Simulation summary

According to r2SCAN+U, CaCu3Sn4O12 (space group No. 204) has a ρ of 6.62 g cm⁻³ and a decomposition energy (negative if stable) of 21 meV atom⁻¹.

According to DFT-r2SCAN, NdMg2FeO6 (space group No. 7) (remark: 4f moments left out) has a largest site-resolved magnetic moment of 2.34 Bohr magnetons, a saturation magnetization of 0.00 T and an energy gain of the FM state over the most stable alternative spin configuration of -6 meV per magnetic atom.

At the DFT-r2SCAN level, V25O32 (space group No. 5) shows a largest site-resolved magnetic moment of 1.91 Bohr magnetons, a saturation magnetization of 0.00 T and an energy gain of the FM state over the most stable alternative spin configuration of -169 meV per magnetic atom.

At the r2SCAN+rVV10 level, the (130) surface of Ho4InSe2 (space group Cmcm) shows a specific surface energy of 0.9 J/m².

At the the RPA on formation and cohesion (on r2SCAN's orbitals) level, Zr2Rh6B (space group No. 225) (remark: from hcp Zr) shows a random-phase-approximation (RPA) formation energy of -0.84 eV per atom.

According to DFT-r2SCAN, Fe7Rh (space group No. 229) has a ρ of 8.43 g cm⁻³, a decomposition energy (negative if stable) of 7 meV atom⁻¹, an energy of cohesion of 4.84 eV per atom and a density of states at the Fermi energy of 0.75 per eV per atom.

According to r2SCAN+rVV10, Sc4GeSe3 (space group I4/mmm) has an atomic volume of 20 Å³ per atom.

According to DFT-r2SCAN, B2 FeRh (space group No. 221) has a mean linear thermal expansion coefficient at 300 K within the full quasi-harmonic approximation (r2SCAN) of 9.4 ppm/K and a percentage of the positive CTE contribution offset by negative-Grüneisen modes at 300 K (r2SCAN) of 0.00 %. Experiment gives FeRh (Pm-3m) a linear thermal expansion coefficient of 9.5 10⁻⁶/K (295 K, measured value quoted from Ibarra and Algarabel).

At the DFT-r2SCAN level, a (131)-oriented Mn5Al surface (space group No. 65) shows a specific surface energy of 1.6 J/m².

At the DFT-r2SCAN level, Gd5Y3O12 (space group No. 24) shows a compression modulus of 144 GPa.

According to r2SCANh, Ba3Fe2O6 (space group No. 139) has a magnetic moment per atom of 0.0 μ_B/atom.

According to r2SCAN+rVV10, a (301)-oriented Hg3Te2Br2 surface (space group No. 199) has a specific surface energy of 0.4 J/m².